First-principles data

CdCO3 (cadmium carbonate) in R-3c, no. 167, constrained to the ZnCO3 lattice by PBEsol => mean distance to the closest neighbouring atom 1.437 Å, mean distance between the cadmium site and the 6 closest atoms 2.118 Å
WRu3O8 in R-3, no. 148 by LDA (VWN) => D(E) averaged from about 0.4 eV below to about 0.4 eV above EF 0.619 states/eV per atom
MoSnO5 in Amm2, no. 38, at 5 GPa by r²SCAN+D3(BJ) (remark: doubtful) => D(E) averaged from about 0.2 eV below to about 0.2 eV above EF 0.115 states/eV per atom
MoNb3O6 in R3, no. 146 by r²SCAN => E_f -2.29 eV atom⁻¹
cubic perovskite lead metastannate by PET-OMAD-S (machine-learned potential) => V/N 13.5 Å³/atom; vs lab value: PbSnO3 (Fd-3m): volume = 15.39 Å³/atom (diffraction)
AlSe (aluminum monoselenide), free-standing 2D crystal, +1.5% uniaxial strain along the shortest lattice vector by PBEsol => EA 3.61 eV
Co5PtZrGe6 in Cmm2, no. 35 by PBEsol => D(E) averaged from about 0.4 eV below to about 0.4 eV above EF 0.675 states/eV per atom
SnPbHg2S4 in Cmmm, no. 65 by LDA => D(E) averaged from about 0.2 eV below to about 0.2 eV above EF 0.228 states/eV per atom
monoclinic zirconia, +1.5% [010] uniaxial strain by AM05 => CBM effective mass 1.24 m₀
GeSe (germanium selenide) in F-43m, no. 216 by LDA => D(E) averaged from about 0.2 eV below to about 0.2 eV above EF 0.221 states/eV per atom, mean carrier speed at the Fermi energy 3.828 10⁵ m/s, energy relative to the Pnma phase 362.9 meV per atom
Mo2WS4Se2 in P3m1, no. 156, +0.75% [1-100] uniaxial strain by GFN1-xTB (tight binding) (remark: doubtful: it relaxed to a cell whose proportions differ from the given one's by over 8%) => calculated bandgap 0.38 eV
Cd2Ti in P6_3/mmc, no. 194 by SevenNet-l3i5 (machine-learned potential) => V/N 21.1 Å³/atom
NbTaN2 in Imm2, no. 44 by SevenNet-l3i5 (machine-learned potential) => modulus of rigidity (Hill average) 152.2 GPa, VRH Young's modulus 387.1 GPa, νH 0.272, vL (polycrystal) 6.527 km/s, vt (polycrystal) 3.656 km/s, θD from elastic constants 544.7 K
L10 PtNi by LDA (remark: doubtful) => density 16.85 g/cm3
VFeBa2O6 in Pmm2, no. 25, ε_biax = -1.5% in the (100) plane by PBE => D(E) averaged from about 0.2 eV below to about 0.2 eV above EF 0.260 states/eV per atom, spin polarization near EF -36.62 %, maximum local spin moment 3.241 μ_B
GeAsSe, free-standing 2D crystal by HSE06@PBE => calculated direct gap Eg,dir 2.719 eV
Al2YScO6 in R32, no. 155, at 4.5 GPa by PET-MAD-S 1.6 (machine-learned potential) => V/N 9.6 Å³/atom
GePH6F, free-standing 2D crystal by PBE+D3 => hole effective mass (harmonic mean over directions) 3.485 m₀
ZnTa2O6 in P42/mnm by PBE => calculated direct gap Eg,dir 2.853 eV; vs lab value: ZnTa2O6 (Pbcn): band gap = 4.36 eV
ZnNiNb3 in I4mm, no. 107, +1.6% [100] uniaxial strain by PBE => c-axis length 14.69 Å, density 8.338 g/cm3, mean distance to the closest neighbouring atom 2.724 Å, shortest Ni–X distance (X in the first shell) 2.665 Å, distance from nickel to the furthest atom in its first coordination sphere 3.345 Å, mean transverse strain ε_trans -0.581 %
Ag2CdGe in Fm-3m, no. 225 by PBE => V/N 19.4 Å³/atom
C15 Pt2Ca in Fd-3m, no. 227 by r²SCAN => V/N 18.7 Å³/atom
MoW6Ta in P2/m, no. 10, +2% (001) biaxial strain, out-of-plane dimension fixed by PET-OMAD-S (machine-learned potential) => energy relative to the unstrained structure 23.37 meV per atom, ⟨σ∥⟩ (tension positive) 11.34 GPa
MnAs in Pnma by LDA => magnetic moment 0.75 Bohr magnetons per atom; vs lab value: MnAs (NiAs type, P63/mmc): saturation moment per atom = 1.7 μB (0 K)
Mo2WNbS8 in Pmm2, no. 25 by GFN1-xTB (tight binding) => D(E) averaged from about 0.4 eV below to about 0.4 eV above EF 0.319 states/eV per atom
CrTa2N3 in P-62m, no. 189 by LDA => D(E) averaged from about 0.2 eV below to about 0.2 eV above EF 0.357 states/eV per atom, spin polarization near EF 64.56 %, maximum local spin moment 1.307 μ_B
LiRbF2 in C2/c, no. 15, +2.4% [100] uniaxial strain by PBEsol => energy relative to the unstrained structure 1.362 meV per atom, uniaxial stress (+ tensile, − compressive) 1.171 GPa
Pt2Re2S7Se in P3m1 by PBE+D3(BJ) => density 8.201 g/cm3, mean distance to the closest neighbouring atom 2.422 Å, cell parameter a 3.296 Å, c-axis length 22.95 Å, mean distance between the platinum site and the 6 closest atoms 2.423 Å
NbCrHfN3 in Imm2, no. 44, at 16 GPa by PBE => magnetic moment 0.31 Bohr magnetons per atom
Ga3PAs2 in Pmm2, +3% biaxial strain in the (100) plane, other dimensions held by HSE06@PBE => calculated direct gap Eg,dir 1.081 eV
Ga2PSb in R3m, no. 160, ε_biax = -1% in the (0001) plane by PET-MAD-S 1.6 (machine-learned potential) => energy relative to the unstrained structure 1.966 meV per atom, ⟨σ∥⟩ (tension positive) -1.317 GPa
Au2Zr in I4/mmm, no. 139 by PBEsol => D(E) averaged from about 0.2 eV below to about 0.2 eV above EF 0.546 states/eV per atom, mean carrier speed at the Fermi energy 2.491 10⁵ m/s, direction-averaged Drude plasma frequency 2.441 eV, unscreened plasma energy in the basal plane 2.607 eV, c-axis Drude plasma frequency 2.068 eV, ⟨ρλ⟩ (orientational average) 30.64 10⁻¹⁶ Ω m²